[HSE06] monoclinic lithium trivanadate (P2₁/m, monoclinic): calculated minimum direct band gap = 3.33 eV
[r2SCAN+rVV10] Hg2Cd2ZnSe5 (C2): net magnetic moment μ = 0.00 μB per atom
[HSE06] tetragonal BaZnAsF (P4/nmm, tetragonal): net magnetic moment μ = 0.00 μB per atom
[r2SCAN+rVV10] monoclinic ZrTe₄ (P2₁/m, monoclinic), (001) facet: valence band maximum below the vacuum level = 4.66 eV
[r2SCAN, from the optical spectrum] tetragonal MnCoGa (I4mm, tetragonal): Drude plasma frequency = 5.80 eV
[PBEsol] tetragonal SrCu₂Si₂ (I4/mmm, tetragonal): V/N = 16.8 Å³ per atom [experiment: volume 17.64 Å³/atom (diffraction)]
[r2SCAN] Ba3Au4Sn4 (Immm): ρ = 8.65 g/cc, energy relative to competing phases = 35 meV/atom, E_coh = 3.68 eV per atom, DOS at EF = 0.57 per eV per atom
[r2SCANh] LBO (lithium triborate): calculated minimum direct band gap = 8.12 eV, ρ = 2.50 g/cc, energy relative to competing phases = -2 meV/atom [experiment: band gap 7.78 eV (298 K, direct), density 2.47 g/cm³ (single crystal, X-ray density, X-ray diffraction)]
[r2SCAN] Sr2ZnIrO6 (I4/m), (101) surface: valence band maximum below the vacuum level = 4.38 eV
[r2SCAN] monoclinic TaNb₂C₂ (C2/c, monoclinic): V/N = 13.1 Å³ per atom
[r2SCAN] tetragonal FeCo₈ (I4/mmm, tetragonal): maximum local magnetic moment = 2.94 μB, volume magnetization μ0M = 2.07 T, magnitude of the spin polarization at the Fermi level = 59 %, ferromagnetic stabilization energy relative to the lowest competing magnetic order = 175 meV per magnetic atom
[r2SCAN] tetragonal copper cobalt tin sulfide (I4̄2m, tetragonal): phonon MFP at 50% of cumulative κL at 300 K from the Boltzmann transport equation with r2SCAN = 159.3 nm, r2SCAN BTE 4ph share of heat-carrying phonon scattering at T = 300 K = 15.0 %
[Boltzmann equation in the hybrid HSE06, with Sn's mass set to 47.9] triclinic AgSnF₆ (P1̄, triclinic), temperature: 300, mass of: Sn, mass: 47.9 (remark: without scattering by spins): κph,b (300 K, HSE06 BTE, modified mass for one atomic species) = 1.32 W m-1 K-1, HSE06 phonon thermal conductivity in the c direction at 300 K from the Boltzmann transport equation with the mass of one atomic species changed = 2.43 W m-1 K-1
[r2SCAN] Cs3SCl (Pnma): E_f = -1.61 eV per atom
[r2SCAN+rVV10] orthorhombic MgZn₂S₃ (Cmc2₁, orthorhombic), (100) facet: valence band maximum below the vacuum level = 6.78 eV
[HSE06+D3] orthorhombic HgSnS₃ (Cmc2₁, orthorhombic): calculated VBM–CBM gap = 0.65 eV